{"compound": "wurtz-stannite Li2CdSnS4", "experiment": "band gap 3.26 eV (powder, diffuse reflectance)", "method": "r2SCAN+rVV10", "calculated minimum vertical gap between the valence and conduction bands [eV]": 2.46}